Comparing methods with experiment: resistivity at 300 K

body-centered cubic Li. Calculations give 9.891 μΩ cm with DFT (r2SCAN) and 11.09 μΩ cm with DFT-PBEsol. Experiment gives 8.5 μΩ cm (bcc, 273 K, limit for highest purity, annealed), 8.55 μΩ cm (bcc, 273 K) and 9.26 μΩ cm (293 K).

Y5Si3 (P63/mcm). Calculations give 130 μΩ cm with DFT (r2SCAN) and 132.1 μΩ cm with phonons alone in r2SCAN, at 300 K. In the lab it is 102 μΩ cm (293 K).

silver subfluoride (Ag2F) (P-3m1). Calculations give 13.97 μΩ cm with DFT-PBEsol and 15.18 μΩ cm with DFT (r2SCAN). Experiment gives 90.9 μΩ cm (in the basal plane, 295 K, conductivity, along metallic layers).

ZrGe2 (Cmcm). Calculations give 27 μΩ cm with DFT (r2SCAN), 27.6 μΩ cm with DFT-PBEsol and 26.76 μΩ cm with phonons alone in r2SCAN, at 300 K. In the lab it is 410 μΩ cm (298 K), 126 μΩ cm (polycrystal, hot-pressed) and 41.5 μΩ cm.

V2CAs MAX phase. Calculations give 27.64 μΩ cm with DFT-PBEsol and 29.25 μΩ cm with DFT (r2SCAN). Experiment gives 64 μΩ cm (211 MAX phase, 300 K).

rock-salt YBi (Fm-3m). Calculations give 32.9 μΩ cm with the Boltzmann equation for a metal (on r2SCAN's electron-phonon coupling, with PBEsol's spin-orbit correction), 20.35 μΩ cm with DFT-PBEsol, 26.63 μΩ cm with DFT (r2SCAN) and 24 μΩ cm with PBEsol+SOC. Measurements give 20 μΩ cm (single crystal, 300 K, four-probe).

rock-salt ZrC (Fm-3m). Calculations give 16.11 μΩ cm with DFT-PBEsol, 18.14 μΩ cm with DFT (r2SCAN) and 18.22 μΩ cm with phonons alone in r2SCAN, at 300 K. Measurements give 68 μΩ cm.

Mn5Ge3 (P63/mcm). Calculations give 95 μΩ cm with DFT-PBEsol. In the lab it is 245 μΩ cm (single crystal, 320 K, PPMS resistivity).

AlB2-type NbB2 (P6/mmm). Calculations give 8.55 μΩ cm with DFT-PBEsol, 9.95 μΩ cm with phonons alone in r2SCAN, at 300 K and 9.847 μΩ cm with DFT (r2SCAN). Experiment gives 32 μΩ cm (300 K) and 12 μΩ cm (295 K, handbook value).

CrB-type NbB (Cmcm). Calculations give 9.69 μΩ cm with DFT (r2SCAN), 9.69 μΩ cm with phonons alone in r2SCAN, at 300 K and 8.953 μΩ cm with DFT-PBEsol. Measurements give 64.5 μΩ cm (CrB type, ceramic, hot-pressed) and 65 μΩ cm (approximate).

tetragonal YC2. Calculations give 14 μΩ cm with DFT (r2SCAN) and 12.76 μΩ cm with DFT-PBEsol. Experiment gives 30 μΩ cm (CaC2 type, polycrystal, 293 K, hot-pressed, 3-20% porosity), 89 μΩ cm (tetragonal) and 88.7 μΩ cm (293 K).

hexagonal close-packed Lu. Calculations give 51.2 μΩ cm with DFT (r2SCAN) and 38.3 μΩ cm with DFT-PBEsol. Measurements give 59 μΩ cm (298 K).